Simulation summary

rhombohedral ordered In$_{0.5}$GaAl$_{0.5}$O$_3$ [R3, rhombohedral] by MACE-MPA-0 (machine-learned potential) → polycrystalline shear modulus in the Voigt-Reuss-Hill approximation 82.62 GPa, E$_{Hill}$ 215.9 GPa, single-crystal elastic constant C11 331.9 GPa, single-crystal elastic constant C12 152.4 GPa, single-crystal elastic constant C13 108.4 GPa, single-crystal elastic constant C33 285.4 GPa
wurtzite InN by AM05 (remark: doubtful) → single-crystal elastic constant C44 40.88 GPa, Hill-averaged Poisson ratio 0.325, H$_V$ (empirical estimate) 7.121 GPa, speed of sound (longitudinal, polycrystalline) 5.199 km s⁻¹, polycrystalline transverse sound velocity 2.646 km s⁻¹, Debye temperature Θ$_D$ from the average sound velocity 351.2 K; vs experiment: nanoindentation hardness 8.8 GPa (295 K, nanoindentation on the basal faces), Debye temperature 660 K (298 K); InN (P63mc): C44 55 GPa (film, grazing-incidence inelastic x-ray scattering)
GeSi3C4 [P3m1], +1.5% biaxial strain in the (0001) plane, other dimensions held by DFT (PBEsol) → ε$_s$ 10.9
trigonal Ge$_5$Si [P$\bar{3}$m1, trigonal], -1% (0001) biaxial strain by r2SCAN meta-GGA (remark: without LO-TO splitting) → highest optical phonon frequency at Γ 406 cm⁻¹
rhombohedral PtCoO$_2$ [R$\bar{3}$m, rhombohedral], -0.75% (0001) biaxial strain by DFT (PBE) → out-of-plane strain ε$_⊥$ for the (0001) orientation 0.380 %
monoclinic Be$_2$LiZnAl$_2$ [Pm, monoclinic] by PET-OMat-S (machine-learned potential) → mean atomic volume 14.3 Å³/atom
tetragonal KNaMgF$_4$ [I4mm, tetragonal], biaxially strained by -3.6% in the (001) plane, cell otherwise fixed by revPBE+D3(BJ) → average electron effective mass 0.57 m_e
hexagonal LuSi$_2$ [P6/mmm, hexagonal], +1% (0001) biaxial strain by DFT (PBE) → out-of-plane strain ε$_⊥$ for the (0001) orientation -0.812 %